Simulation summary

A15 Zr3Au [Pm-3n], -2% biaxial strain in the (110) plane by EAM (force field) => volume per atom 22.8 Å^3/atom; vs observed: unstrained Zr3Au (Pm-3n): volume 20.64 Å³/atom (diffraction)
wurtzite-kesterite Ag2ZnSiS4, uniaxial strain ε = +1.5% along [001] by MACE-MPA-0 (machine-learned potential) => strain energy per atom 0.709 meV atom⁻¹, stress along the uniaxial loading direction (positive for tension) 0.719 GPa
In3Sc2N5 [C2/m] by r2SCAN => hole effective mass (harmonic mean over directions) 0.461 mₑ
In4GaAlN3As3 [Cm], pressure: 10 GPa by optB88-vdW => calculated band gap 0.00 eV
NbSe2 [P63/mmc] by MVS => DOS near E_F (about ±0.4 eV) 0.596 states/eV per atom
Ba3OS2 [P-3m1], P-3m1 configuration, 17% heteroatomic pairs by SevenNet-l3i5 (machine-learned potential) => E_f -2.17 eV/atom
AgCu3Au3In [P-6m2], at 9 GPa by r2SCAN => DOS near E_F (about ±0.2 eV) 0.212 states/eV per atom
BiO2 [C2/c], +3% isotropic strain within the (100) plane by HSE06 => calculated band gap 2.10 eV; vs observed: unstrained BiO2 (C2/c): band gap 2.0 eV (powder)
Pb3Zn2Se2Te3 [Imm2] by PET-OMat-S (machine-learned potential) => volume per atom 36.4 Å^3/atom
CoNi [Pm-3m] by RPA@PBEsol (remark: doubtful: it includes the strain energy of another functional's geometry) => E_f 0.11 eV/atom
TaTiPt10 [Pmmm] by HSE06 (remark: doubtful: it includes the strain energy of another functional's geometry) => E_f -0.69 eV/atom
Ru5RhPt2 [P3m1], uniaxial strain ε = +1.5% along [11-20] by PET-OMAD-S (machine-learned potential) => volume per atom 13.9 Å^3/atom
Ni3AgSn2Sb [Cm] by HISS => DOS near E_F (about ±0.2 eV) 0.272 states/eV per atom
Ta2NbSiC4 [P3m1] by PET-OMat-S (machine-learned potential) (remark: without LO-TO splitting) => highest optical phonon frequency at Γ 702 cm-1
Sc2CrAuC [Cmmm], FM configuration by WC => magnetic moment per atom 0.34 μ_B/atom
C16H6N4O4 [P21], at 6 GPa by HSE06+D3(BJ) (remark: doubtful: the cell isn't fully relaxed) => wavenumber of the lowest-lying optical phonon at the Brillouin zone centre (negative if imaginary) 46.34 cm-1